First-principles data

GGA-PBEsol gives Ca2CrO4 (I4/mmm) a net magnetic moment μ of 0.27 μ_B/atom.
r²SCAN+SOC predicts that BaRh2S6 (P-31m, #162) has an E_f of -0.61 eV atom⁻¹.
HLE17 gives Ba3ZnP2O (P4/mmm) (at 1.5 GPa) (remark: doubtful) a conduction-band effective mass of 0.74 mₑ.
GGA-PBEsol gives Sc2HfPd (P4/mmm, #123) a θ_D^el of 297.4 K.
r2SCAN meta-GGA gives PdAu3Sn6 (P3m1, #156) an E_f of -0.17 eV atom⁻¹.
MGGAC gives FeAu5 (Cmmm) (remark: not the ground state) a net magnetic moment μ of 0.55 μ_B/atom.
HSE06 hybrid DFT predicts that Fe3As2O8 (P-1) has an E_f of -1.49 eV atom⁻¹.
MS2 predicts that CsScCdCl6 (P312, #149) has a theoretical band gap E_g of 4.18 eV.
In experiments on unstrained MoSi2 (I4/mmm), the volume is 13.42 Å³/atom (diffraction). SOGGA11 predicts that beta-moly disilicide (P6_222, #180) (+1.5% uniaxial deformation along [0001]) has a mean atomic volume of 13.7 A^3/atom.
GGA-PBEsol gives Au4NiGa (Cmmm) a density of states N(E) averaged over approximately E_F ± 0.2 eV of 0.393 states/eV per atom, a modulus of rigidity (Hill average) of 27.54 GPa, a Hill-averaged Young's modulus of 78.30 GPa, a Voigt-Reuss-Hill Poisson ratio ν_VRH of 0.422, an isotropic aggregate V_P of 3.527 km s⁻¹ and a speed of sound (shear waves, polycrystal) of 1.297 km s⁻¹.
optB86b-vdW predicts that C10F8 (P2_1/c, #14) has a theoretical band gap E_g of 2.99 eV.
r2SCAN meta-GGA gives Mg5Hg2Se7 (R3m, #160) an E_f of -1.11 eV atom⁻¹.
TM gives Ca2Cu3As (R-3m, #166) a density of states N(E) averaged over approximately E_F ± 0.2 eV of 0.547 states/eV per atom.
DFT-LDA predicts that CdSnSb2 (Pmm2, #25) (remark: doubtful: it includes the strain energy of another functional's geometry) has an energy relative to the ordered I-42d structure of 13.19 meV/atom.
In the lab, unstrained SrTa2O6 (Pnma) shows a volume of 13.12 Å³/atom (diffraction). GGA-PBEsol gives strontium metatantalate (SrTa2O6) (P4/mmm, #123) (+2% (001) biaxial strain) a mean atomic volume of 14.1 A^3/atom.
HSE06 hybrid DFT gives ScGe2BiS5 (R3m, #160) a theoretical band gap E_g of 0.33 eV.
SevenNet-0 (machine-learned potential) gives Y2TaCo2 (Immm) (+3% biaxial strain in the (001) plane, other dimensions held) an E(ε) − E(0) of 15.97 meV/atom and a mean biaxial stress (tension positive) of 3.647 GPa.
TASK predicts that TiMoTaO6 (P-31c, #163) (+3% uniaxial deformation along [11-20]) has a highest spin moment of any atom of 2.586 Bohr magnetons.
PET-OMAD-S (machine-learned potential) predicts that BaCaAg4Ge2S8 (P222, #16) has a lowest Γ-point phonon frequency excluding acoustic modes (imaginary reported as negative) of 34.07 cm^-1.
SCAN predicts that NiGe (F-43m) (remark: doubtful: it includes the strain energy of another functional's geometry) has an energy per atom referenced to the P213 structure of 448.9 meV/atom.
r2SCAN meta-GGA predicts that diplatinum silicide (Pt2Si) (P-62m, #189) (shear strain of +2.25% between the [1-100] and [0001] directions) has a density of states N(E) averaged over approximately E_F ± 0.2 eV of 0.199 states/eV per atom, an E(ε) − E(0) of 2.197 meV/atom and a τ_shear of 2.136 GPa.
GGA-PBEsol gives ZrTa2W8 (C2/m, #12) a density of states N(E) averaged over approximately E_F ± 0.4 eV of 0.512 states/eV per atom, a modulus of rigidity (Hill average) of 111.5 GPa, a Hill-averaged Young's modulus of 294.0 GPa, a Voigt-Reuss-Hill Poisson ratio ν_VRH of 0.319, an isotropic aggregate V_P of 4.855 km s⁻¹ and a speed of sound (shear waves, polycrystal) of 2.506 km s⁻¹.
PET-OMat-S (machine-learned potential) gives Hf2TaW6 (C2/m) an E_f of 0.03 eV atom⁻¹.
r2SCAN meta-GGA gives CoMn (P4/mmm, #123) (remark: doubtful: the cell isn't fully relaxed) a net magnetic moment μ of 0.71 μ_B/atom.
DFT-LDA gives Co2RhAl4 (R-3m, #166) a density of states N(E) averaged over approximately E_F ± 0.2 eV of 0.608 states/eV per atom.
MACE-MPA-0 (machine-learned potential) gives Pb3ZnSSe3 (Cm) a lowest Γ-point phonon frequency excluding acoustic modes (imaginary reported as negative) of 32.30 cm^-1.
HSE06 hybrid DFT gives AgHgPS4 (I-4, #82) a mean atomic volume of 24.8 A^3/atom.
PET-OMAD-S (machine-learned potential) predicts that InAl7N2Sb6 (Pmm2, #25) (remark: without LO-TO splitting) has a top zone-centre optical mode of 614 cm^-1.
GFN1-xTB (tight binding) gives GaAl7P2As6 (Pm) (-1% biaxial strain in the (100) plane) a mean atomic volume of 21.5 A^3/atom.
MGGAC gives ScAl4N5 (Immm) a conduction-band effective mass of 0.56 mₑ.
AM05 gives Pd2Si (P63/mmc) (on the lattice of Co2Si) a density of states N(E) averaged over approximately E_F ± 0.2 eV of 0.312 states/eV per atom.
HSE06 hybrid DFT predicts that zinc-blende cobalt mononitride (+1% (110) biaxial strain) has a theoretical band gap E_g of 0.00 eV.